With PBEsol, we obtain for TlCu₃O₂ [P2] (at 10 GPa) a volume of 12.7 Å³/atom.
Calculations on BaCa₂SeO₆ [R-3] (+1% biaxial strain in the (0001) plane) with PBEsol yield a volume of 14.3 Å³/atom.
With rVV10, we obtain for 3R-NbS₂ a volume of 20.0 Å³/atom.
With LDA, we obtain for Au2Ga2P2SbAs [P2] a volume of 22.0 Å³/atom.
Calculations on BeZn₄Se₄Te [Cm] with r2SCAN yield a volume of 22.6 Å³/atom.
Calculations on VPt₃Zn₂ [P4/mmm] with PBEsol yield a volume of 13.9 Å³/atom.
Calculations on MgCuAl [I4mm] with HSE12s yield a volume of 16.1 Å³/atom.
With CAM-B3LYP, we obtain for anti-ReO3 Cu₃N (+3% uniaxial strain along [111]) a volume of 14.2 Å³/atom. Measurements on unstrained Cu3N (Pm-3m) find a volume of 13.87 Å³/atom (diffraction).
Calculations on LaCo₄Al [Cmmm] with SevenNet-l3i5 (machine-learned potential) yield a volume of 14.8 Å³/atom.
With r2SCAN, we obtain for KTlAgTaSe₄ [I222] a volume of 27.9 Å³/atom.
With r2SCAN, we obtain for Si₅C [P3m1] (-0.8% biaxial strain in the (0001) plane) a volume of 16.6 Å³/atom.
With r2SCAN, we obtain for BeGaAlSe₄ [I-4] (-0.8% biaxial strain in the (001) plane) a volume of 22.3 Å³/atom.
Calculations on Ga₃Al₃P₅As [P3m1] with PET-MAD-S 1.6 (machine-learned potential) yield a volume of 20.8 Å³/atom.
With PBEsol, we obtain for NaGaTe₂ [I-42d] a volume of 33.0 Å³/atom.
Calculations on L10 FePt with EAM (force field) yield a volume of 12.8 Å³/atom. In experiments on it, the volume is 13.80 Å³/atom (diffraction).
Calculations on AgBi₃O₆ [P2/m] with PBEsol yield a volume of 15.1 Å³/atom.
With PET-MAD-S 1.6 (machine-learned potential), we obtain for RuPdAs [P4/nmm] a volume of 15.8 Å³/atom.
Calculations on CuYSn [P6₃mc] with PBEsol yield a volume of 20.8 Å³/atom.
With PBEsol, we obtain for NbIr3 [R-3m] a volume of 14.6 Å³/atom. Measurements on NbIr3 (Pm-3m) find a volume of 14.75 Å³/atom (diffraction).
Calculations on Sc₂S₃ [C2/m] (-2.25% uniaxial strain along [010]) with r2SCAN yield a volume of 21.1 Å³/atom.
With HSE06, we obtain for Zn₄SeSPo₂ [I-4] a volume of 26.3 Å³/atom.
With BEEF-vdW, we obtain for Zr3S2Se2Te2 [P3m1] a volume of 28.5 Å³/atom.
Calculations on Al₂BP₂As [P3m1] with PBEsol yield a volume of 18.2 Å³/atom.
With PBEsol, we obtain for CuPbAsO₄ [P-1] (-0.75% biaxial strain in the (001) plane) a volume of 15.0 Å³/atom.